Computed values

Compound, Symmetry, Case, Method, Remark, Result, measured
Re1 Se4 Sn1, No. 164, P = 1.5 GPa, LDA, -, magnetic moment 0.14 μB per atom, -
Bi1 Cu1 Mn2 Se4, No. 8, -, LDA, -, hole conductivity effective mass (directional harmonic mean) 1.333 mₑ; highest spin moment of any atom 4.198 Bohr magnetons, -
CdZn3S4, P3m1, -0.75% biaxial strain in the (10-10) plane, HSE06@PBE, -, calculated minimum direct band gap 2.543 eV, "Cd0.25Zn0.75S (alloy, P63mc): band gap 3.2 eV (film, optical absorption)"
Al1 Nb3, No. 166, -, optB88-vdW, -, density of states within about 0.2 eV of the Fermi energy 0.800 states/eV per atom; ⟨v_F⟩ 4.621 10⁵ m/s, -
BaMnPbSb, Imm2, -, vdW-DF-cx, -, N(E_F) 0.670 states/eV per atom; highest spin moment of any atom 3.861 Bohr magnetons, -
Si3 Ti1 V4, No. 140, -1.5% (001) biaxial strain, r²SCAN, -, E_strain 8.642 meV atom⁻¹; mean in-plane stress (negative in compression) -6.771 GPa, -
HfPtS4, C2/m, on the lattice of TiPtS4, PBE+D3(BJ), -, mean distance to the closest neighbouring atom 2.424 Å; average of the 6 shortest interatomic distances from the Hf site 2.502 Å, -
Ca2BVO6, R3, -, GGA-PBEsol, -, CBM effective mass 4.59 mₑ, -
B2 AuZn, -, -, GGA-PBEsol, without LO-TO splitting, ω_max(Γ) 146 cm^-1, -
w-boron nitride, -, -1.6% (112̄0) biaxial strain, vdW-DF-cx, -, calculated minimum direct band gap 8.205 eV, "BN (hexagonal (h-BN), P63/mmc): smallest direct gap 6.45 eV (film, doped, 300 K, photocurrent excitation spectroscopy)"
As1 Hf2 P1 Ru2, No. 174, -1% (0001) biaxial strain, LDA, -, a-axis lattice constant 6.311 Å; c-axis lattice parameter 7.746 Å; mass per unit volume 12.40 g/cc; mean distance to the closest neighbouring atom 2.494 Å; shortest bond length from P to its first coordination sphere 2.368 Å; longest P bond length in the first coordination shell 2.701 Å, -
Mo4Se5Te3, P3m1, -, PBE+D3(BJ), doubtful, hole conductivity effective mass (directional harmonic mean) 1.165 mₑ, -
silica, No. 152, +2.4% (0001) biaxial strain, GGA-PBEsol, without LO-TO splitting, ω_max(Γ) 1141 cm^-1, "unstrained SiO2 (P3221): highest zone-centre phonon 1157 cm⁻¹ (1.5 K, infrared reflectivity fit)"
As1 Ru2 Se1, No. 25, -, r²SCAN, -, volume per atom 16.6 Å3/atom, -
Ga1 Ni5 Zn4, No. 83, uniaxially strained by -1.2% along [001], LDA, -, density of states within about 0.2 eV of the Fermi energy 0.501 states/eV per atom, -
Co1 Ni1 Pt2, No. 156, -1.5% (0001) biaxial strain, GGA-PBEsol, -, volume per atom 12.9 Å3/atom, -
Al1 Ga5 N5 P1, No. 156, -, GGA-PBE, -, a-axis lattice constant 3.299 Å; c-axis lattice parameter 16.42 Å; mass per unit volume 5.113 g/cc; mean distance to the closest neighbouring atom 2.002 Å; shortest bond length from N to its first coordination sphere 1.964 Å; longest N bond length in the first coordination shell 2.003 Å, -
trimolybdenum silicide, No. 225, with the lattice vectors of Fe₃Si, GGA-PBE, -, calculated VBM–CBM gap 0.00 eV, "unstrained Mo3Si (Pm-3n): band gap 0 eV (a metal, no gap)"
N3 Nb1 Ta1 Ti1, No. 44, uniaxially strained by +1% along [010], r²SCAN, -, volume per atom 10.4 Å3/atom, -
cubic rubidium tin iodide, -, -, GGA-PBE, -, volume per atom 49.6 Å3/atom, RbSnI3 (Pnma): volume 41.84 Å³/atom (diffraction)
C3 Ge1 Sn4, No. 215, -, PBE+D3(BJ), -, volume per atom 19.3 Å3/atom, -
cubic silver oxide, -, -, revPBE+D3(BJ), -, volume per atom 18.0 Å3/atom, volume 17.50 Å³/atom (diffraction)
antimony telluride, -, nanosheet, BLYP, -, conduction band minimum below the vacuum level 4.38 eV, -
Ag1 Al2 Cu1, No. 187, -, AM05, -, density of states within about 0.2 eV of the Fermi energy 0.237 states/eV per atom; ⟨v_F⟩ 8.834 10⁵ m/s, -
α-magnesium sulfate, -, -1.5% (001) biaxial strain, r²SCAN, doubtful, hole conductivity effective mass (directional harmonic mean) 2.013 mₑ, -
Al1 As1 In1 P1, No. 160, "+2.25% shear, axes [11̄00] and [0001]", MACE-MPA-0 (machine-learned potential), -, lowest zone-centre optic mode frequency (negative when imaginary) 78.10 cm^-1, -
HgS, P63mc, -, PET-OMat-S (machine-learned potential), -, volume per atom 27.0 Å3/atom, HgS (F-43m): volume 25.05 Å³/atom (diffraction)
Ge2 Sn1, No. 12, +2% (001) biaxial strain, GGA-PBEsol, -, volume per atom 27.2 Å3/atom, -
ThFe2H2, P6/mmm, -, optB86b-vdW, -, magnetic moment 0.78 μB per atom, -
Al3 N7 Sc4, No. 166, -, BLYP, -, calculated minimum direct band gap 1.636 eV, -
Cd1 Fe1 O2, No. 47, -, MACE-MPA-0 (machine-learned potential), doubtful, volume per atom 12.3 Å3/atom, -
Li6ZnO4, P42/nmc, +0.5% biaxial strain in the (001) plane, rigid-ion Morse (force field), without LO-TO splitting, ω_max(Γ) 730 cm^-1, -